Calculated properties

Al4PAs2Sb (P-42m) was studied in HSE06@PBE, where its computed maximum gap around the Fermi energy equals 1.271 eV and its computed energy gap between occupied and unoccupied states equals 1.271 eV.

Within DFT (LDA), substitutional Sb on the Ge site (SbGe) (site 3 of 3) in Ge3Si7 (P1) (substitution level 1/9) (remark: doubtful: the k-points may have missed a band edge, or a crossing of bands) is found to have a computed maximum gap around the Fermi energy of 0.432 eV and a computed energy gap between occupied and unoccupied states of 0.000 eV. Experiment gives Si0.7Ge0.3 (alloy, amorphous) an optical gap of 1.55 eV (film, hydrogenated (a-Si1-xGex:H), glow discharge).

LaBiFe2O6 (R3) was studied in DFT (PBE) (remark: doubtful), where its computed maximum gap around the Fermi energy equals 0.843 eV and its computed energy gap between occupied and unoccupied states equals 0.843 eV. Experimentally, LaBiFe2O6 (orthorhombic perovskite, Pnma) has a band gap of 2.17 eV (ceramic, UV-Vis-NIR diffuse reflectance).

Within HSEsol, Zr2IrAuSn2 (R3m) is found to have a computed maximum gap around the Fermi energy of 1.560 eV and a computed energy gap between occupied and unoccupied states of 1.560 eV.

Y2TaNbO8 (C2) was studied in hybrid DFT (HSE06), where its computed maximum gap around the Fermi energy equals 5.219 eV and its computed energy gap between occupied and unoccupied states equals 5.219 eV.

Substitutional Se on the F site (SeF) in cubic strontium fluoride (substitution level 1/16) was studied in hybrid DFT (HSE06), where its computed maximum gap around the Fermi energy equals 4.433 eV, its computed energy gap between occupied and unoccupied states equals 1.180 eV, its total spin magnetic moment of the cell equals 1 Bohr magnetons and its largest atomic spin magnetic moment equals 0.525 Bohr magnetons.

A neutral Mn-site vacancy (VMn) in layered perovskite potassium tetrafluoromanganate(II) (supercell of 28 atoms) was studied in WC (remark: doubtful: the moment doesn't fit the electron count, so bands are partly filled on this k-mesh), where its computed maximum gap around the Fermi energy equals 1.125 eV and its computed energy gap between occupied and unoccupied states equals 0.000 eV.

Within DFT (r2SCAN), substitutional Bi on the Cd site (BiCd) in Cs4CdAsP (R3m) (substitution level 1/4) is found to have a computed maximum gap around the Fermi energy of 0.598 eV and a computed energy gap between occupied and unoccupied states of 0.598 eV.

Within HSE06@PBE, W3MoSSe7 (P3m1) is found to have a computed maximum gap around the Fermi energy of 1.183 eV and a computed energy gap between occupied and unoccupied states of 1.183 eV.

Within hybrid DFT (HSE06), KLaTi2O6 (Cm) is found to have a computed maximum gap around the Fermi energy of 3.550 eV and a computed energy gap between occupied and unoccupied states of 3.550 eV.

Within WC, substitutional C on the N site (CN) (next to 3 Al and 1 In) in InAlN2 (P3m1) (substitution level 1/18) is found to have a computed maximum gap around the Fermi energy of 1.005 eV and a computed energy gap between occupied and unoccupied states of 0.000 eV. Measurements on Al0.5In0.5N (alloy, wurtzite, P63mc) find an optical gap of 2.56 eV (film, sputtered on sapphire, degenerate n-type 10^20-10^21 cm-3, Burstein-Moss shifted).

Substitutional Mg on the Al site (MgAl) (next to 3 As and 1 P) in Al2PAs (R3m) (+0.5% (0001) biaxial strain ({111} of the parent cubic lattice), 1 out of 14 replaced) was studied in PBE+D3, where its computed maximum gap around the Fermi energy equals 1.328 eV and its computed energy gap between occupied and unoccupied states equals 0.000 eV.

A neutral Te-site vacancy (VTe) (site 1 of 5) in Ga7Te10 (R32) (supercell of 34 atoms) was studied in hybrid DFT (HSE06), where its computed maximum gap around the Fermi energy equals 1.277 eV and its computed energy gap between occupied and unoccupied states equals 1.277 eV.

Within GFN1-xTB (tight binding), substitutional P on the S site (PS) in 2H-tungsten disulfide (1-in-16 doping, with +2% equibiaxial strain parallel to (0001)) is found to have a computed maximum gap around the Fermi energy of 0.871 eV and a computed energy gap between occupied and unoccupied states of 0.000 eV. As measured, undoped WS2 (2H, P63/mmc) has a band gap of 1.35 eV.

Within vdW-DF, γ-GaSe (R3m) (under +2% of biaxial strain in the (0001) plane) is found to have a computed maximum gap around the Fermi energy of 0.422 eV and a computed energy gap between occupied and unoccupied states of 0.422 eV. When unstrained GaSe (R3m) is measured, the band gap is 2.0 eV.

Within r2SCAN+rVV10, a neutral Sb-on-vanadium antisite (Sb_{V}) in TaSbV2O10 (P4) (supercell of 28 atoms) is found to have a computed maximum gap around the Fermi energy of 2.349 eV and a computed energy gap between occupied and unoccupied states of 2.349 eV.